Task: estimate the DFT-HSE06 result for Au3KRb2As2 (R-3m, rhombohedral) (under an applied pressure of 2 GPa).
Answer: calculated electronic band gap 1.66 eV

Task: estimate the r2SCAN+SOC result for V4NbC4 (I4/m).
Answer: near-Fermi-level density of states (DOS, window half-width ≈ 0.2 eV) 0.664 states/eV per atom

Q: What does DFT (LDA) give for zinc-blende AlP (F-43m)?
A: The ΔH_f is -0.61 eV/atom.
When AlP (F-43m) is measured, the formation enthalpy is -164.4 kJ/mol (zincblende, 298.15 K).

Task: estimate the DFT (LDA) result for SnMoS4 (Cm) (+3% biaxial strain in the (100) plane).
Answer: mean atomic volume 19.7 Å³/atom

Task: estimate the DFT-r2SCAN result for Cu4PdEr (F-43m, cubic).
Answer: total magnetic moment per atom 0.47 μB per atom

Q: What does LDA (VWN) give for AlCd2Ca3 (P4/mmm, tetragonal)?
A: The near-Fermi-level density of states (DOS, window half-width ≈ 0.4 eV) is 0.603 states/eV per atom.

Task: estimate the DFT-HSE06 result for CuAgF6 (R-3, rhombohedral).
Answer: total magnetic moment per atom 0.00 μB per atom

Task: estimate the DFT-HSE06 result for SnPtLa (P-6m2, hexagonal) (biaxial ε_∥ = -2.4%, (11-20) plane).
Answer: mean atomic volume 24.3 Å³/atom
In experiments on unstrained SnPtLa (Pnma), the volume is 23.63 Å³/atom (diffraction).

Task: estimate the HSE12s result for wolframite-type TaInO4.
Answer: min. optical phonon freq. at Γ (imag. as negative) 114.1 cm^-1

Task: estimate the PET-OMat-S (machine-learned potential) result for Cr2SiMoC4 (P3m1, trigonal).
Answer: incompressibility 175 GPa

Q: What does EAM (force field) give for Al3Au5PdZr3 (Imm2, orthorhombic)?
A: The largest normal-mode wavenumber at the simulation cell's Brillouin-zone center is 206.8 cm^-1.

Q: What does DFT-PBEsol give for Nb3Ru (P4/mmm)?
A: The ΔH_f is -0.21 eV/atom.